First-principles data

Calculations on natalyite (NaVSi2O6) with r2SCANh yield a site-resolved spin magnetic moment of V of 1.51 Bohr magnetons.

Calculations on lacunar spinel AlV4S8 (space group F-43m, #216) with HSE06+D3 yield a site-resolved spin magnetic moment of V of 1.61 Bohr magnetons.

With optB86b-vdW, we obtain for C15 ZrV2 a site-resolved spin magnetic moment of V of 0.00 Bohr magnetons.

With r2SCAN+D4, we obtain for VOCl (space group Pmmn, #59) a site-resolved spin magnetic moment of V of 1.48 Bohr magnetons. Measurements on it find an ordered moment of 1.3 μB (for V, 2 K, neutron powder diffraction).

With DFT-r2SCAN, we obtain for A15 V3Ge (space group Pm-3n) a site-resolved spin magnetic moment of V of 0.12 Bohr magnetons.

With DFT-r2SCAN, we obtain for rock salt VN (space group Fm-3m, #225) a site-resolved spin magnetic moment of V of 1.06 Bohr magnetons.

Calculations on VAu2 (space group Cmcm, #63) with rVV10 yield a site-resolved spin magnetic moment of V of 1.92 Bohr magnetons.

With r2SCANh, we obtain for A15 V3Sn a site-resolved spin magnetic moment of V of 1.89 Bohr magnetons.

With DFT (LDA), we obtain for TiAl3-type VPt3 a site-resolved spin magnetic moment of V of 0.00 Bohr magnetons and a site-resolved spin magnetic moment of Pt of 0.00 Bohr magnetons. As measured, VPt3 (phase not stated) has an ordered moment of 1 μB (for V, 1.7 K, atomically ordered).

With r2SCAN+D3, we obtain for Rh2VSn (space group I4/mmm, #139) a site-resolved spin magnetic moment of V of 1.75 Bohr magnetons.

Calculations on corundum-type V2O3 with PBE+D3 yield a site-resolved spin magnetic moment of V of 1.08 Bohr magnetons. Experiment gives it an ordered moment of 1.2 μB (for V).

With r2SCAN+D3, we obtain for Magnéli phase V4O7 a site-resolved spin magnetic moment of V of 1.28 Bohr magnetons.